Simulation summary

[r2SCAN+D3(BJ)-ATM] MgZn3S4 (Pm): calculated band gap = 3.00 eV [experimental value: Zn0.75Mg0.25S (alloy, P63mc): band gap = 3.95 eV (film, 300 K, optical transmission)]
[MN15-L] orthorhombic Ga4AlSb5 (Imm2), applied [001]–[010] shear of +6.75%: calculated band gap = 0.31 eV [experimental value: Al0.2Ga0.8Sb (alloy, F-43m): band gap = 0.94 eV (300 K, cast ingot, p-type 8.6e17 to 2.8e18 cm-3, optical)]
[M05] tetragonal GaAlN2 (P-4m2), under 5 GPa: calculated band gap = 5.28 eV
[HSE06+D3(BJ)] trigonal BeSe (P-3m1): calculated band gap = 3.81 eV [experimental value: BeSe (F-43m): band gap = 4.2 eV]